First-principles data

| compound | space group | system | experiment | theory | remark | result |
|---|---|---|---|---|---|---|
| CsCl-type LaCd | Pm-3m | - | - | r2SCAN | - | net magnetic moment μ 0.23 μ_B/atom |
| L21 ScAu2Al | - | - | - | r2SCAN | - | bulk modulus B0 129 GPa |
| Rb3Mn2Br7 | #139 | - | - | r2SCAN+U | - | ρ_calc 3.85 g/cm^3; energy above the convex hull of competing phases 11 meV atom⁻¹ |
| Li4CoFeO6 | Cm | - | - | r2SCAN | - | net magnetic moment μ 0.00 μ_B/atom |
| Cs2HgMnCl6 | #127 | - | - | r2SCAN | - | calculated band-gap energy 1.10 eV |
| dilithium chromate | #82 | spin-unpolarized | Li2CrO4 (R-3): volume 12.68 Å³/atom (diffraction) | PBE | - | cell volume per atom 12.9 Å3/atom |
| Cs2VF6 | #139 | - | - | HSE06 | - | calculated band-gap energy 3.35 eV |
| Eu2PBr2 | #164 | - | - | r2SCAN+rVV10 | the magnetic order is undecided | largest local moment 6.56 Bohr magnetons; μ0M 1.00 T; magnitude of the spin polarisation P at the Fermi energy 100 %; energy of the lowest non-ferromagnetic order relative to the ferromagnetic state 0.0 meV per magnetic atom |
| Ca2Ir2Ge | #71 | - | - | PBE | - | E_form -0.57 eV per atom |
| LaLuSe3 | #62 | - | - | r2SCAN+rVV10 | - | cell volume per atom 26.0 Å3/atom |
| calcium metaantimonate | #193 | - | - | r2SCAN | - | calculated smallest direct band-gap energy Eg,dir 3.91 eV |
| Rb2Eu2Po2O | I4/mmm | - | - | r2SCAN+rVV10 | - | E_form -1.78 eV per atom |
| Na2Co5I12 | #10 | - | - | r2SCAN+U | - | cell volume per atom 35.0 Å3/atom |
| TlFeOF2 | #74 | - | - | r2SCAN+U | - | cell volume per atom 13.6 Å3/atom |
| Be3Al2Si5C8 | #160 | - | - | HSE06 | - | calculated smallest direct band-gap energy Eg,dir 2.87 eV |
| NiGeO3 | #161 | - | - | r2SCAN+U | - | E_form -1.60 eV per atom |
| platinous bromide | #88 | - | - | r2SCAN+rVV10 | - | net magnetic moment μ 0.00 μ_B/atom |
| LaEuO2Se | #107 | - | - | r2SCAN | - | cell volume per atom 20.0 Å3/atom |
| CoFeO(PO4) | #15 | - | - | r2SCAN+rVV10 | - | largest local moment 3.81 Bohr magnetons; μ0M 0.00 T; energy of the lowest non-ferromagnetic order relative to the ferromagnetic state -102 meV per magnetic atom |
| PbAu2S2 | P41212 | - | - | r2SCAN+rVV10 | - | E_form -0.29 eV per atom |
| CsRbSn2Br6 | #225 | - | - | HSEsol | - | calculated band-gap energy 0.62 eV |
| NaAg2AlF6 | #148 | - | - | r2SCAN | - | high-frequency dielectric constant ε∞ (r2SCAN) 2.46 |
| CuTiCl6 | #113 | - | - | r2SCAN+U | - | E_form -1.30 eV per atom |
| CsUNbO6 | #14 | - | volume 18.50 Å³/atom (diffraction) | r2SCAN | - | cell volume per atom 19.0 Å3/atom |
| K4Ra2SnAs4 | Pna21 | - | - | r2SCAN+rVV10 | - | calculated smallest direct band-gap energy Eg,dir 0.70 eV |
| TiMoBe4C4 | #194 | - | - | r2SCAN | - | calculated band-gap energy 0.00 eV |
| CsSnVSe4 | P21 | - | - | r2SCANh | - | r2SCANh band gap 1.81 eV |
| Cs6Fe4O9 | #1 | - | - | r2SCAN+rVV10 | - | net magnetic moment μ 0.00 μ_B/atom |
| Ba2ScGaS5 | Ima2 | - | - | r2SCAN | - | cell volume per atom 26.4 Å3/atom |
| Al2CrSe4 | #87 | - | - | HSE06 | - | calculated smallest direct band-gap energy Eg,dir 3.24 eV |
| Ba2ZnCl6 | #14 | - | - | r2SCAN+rVV10 | - | net magnetic moment μ 0.00 μ_B/atom |
| nickel(II) chromate | #63 | - | - | r2SCAN+U | - | largest local moment 1.67 Bohr magnetons; μ0M 0.00 T; energy of the lowest non-ferromagnetic order relative to the ferromagnetic state -6 meV per magnetic atom |